## BaAgSb in P-6m2
HSE06 results
calculated band gap E<sub>g</sub>: 0.56 eV

## 1T-HfSe2 in P-3m1
B1WC results
calculated band gap E<sub>g</sub>: 1.23 eV
measured: band gap 1.22 eV (CdI2-type layered hexagonal, single crystal, 300 K, optical absorption)

## ordered Mg₀.₄Zn₀.₆Se₀.₂S₀.₂Te₀.₆ in C222₁, orthorhombic
HSE06 results
calculated band gap E<sub>g</sub>: 2.54 eV

## Ag-Cu-In compound AgCu<sub>4</sub>In<sub>3</sub> in P3m1, no. 156
TM results
calculated band gap E<sub>g</sub>: 0.00 eV

## La3Pd2O7 in I4/mmm
HSE06 results
calculated band gap E<sub>g</sub>: 0.00 eV

## In2Se in P-3m1
HSE06 results
calculated band gap E<sub>g</sub>: 0.00 eV

## CuAgSbO<sub>3</sub> in Pc, no. 7, at 2.5 GPa
r2SCAN50+SOC results
calculated band gap E<sub>g</sub>: 5.34 eV

## KYIn<sub>2</sub>I<sub>6</sub> (potassium yttrium indium iodide) in R3, no. 146
HSE06 results
calculated band gap E<sub>g</sub>: 3.35 eV

## MoSn<sub>3</sub>S<sub>8</sub> (molybdenum tin sulfide) in P3m1, no. 156
HSE12 results
calculated band gap E<sub>g</sub>: 0.00 eV

## AlB2-type CrB<sub>2</sub>
r2SCAN+SOC results
calculated band gap E<sub>g</sub>: 0.00 eV
measured: band gap 0 eV (a metal, no gap)

## VTiTaO6 in P42nm
HSE06 results
calculated band gap E<sub>g</sub>: 2.50 eV

## Ca-Co-Sn compound CaCo<sub>2</sub>Sn<sub>7</sub> in I4/mmm, no. 139
MS-B86bl results
calculated band gap E<sub>g</sub>: 0.00 eV